Calculated properties

As measured, unstrained WIr (Pmma) has a volume of 14.78 Å³/atom (diffraction). DFT-PBEsol gives B19 WIr in Pmma (uniaxially strained by +1.2% along [001]) a V/N of 14.8 Å3/atom. BEEF-vdW gives AlBAs₂ in R3m a V/N of 18.8 Å3/atom. As measured, Ga2O3 (C2/m) has a volume of 10.44 Å³/atom (273 K, diffraction). DFT-PBEsol gives Ga₂O₃ in P6₃/mmc a V/N of 10.3 Å3/atom. DFT-PBEsol predicts that Cs₂RbRhO₆ in Fm3̄m (biaxial ε∥ = +2%, (001) plane) has a V/N of 19.3 Å3/atom.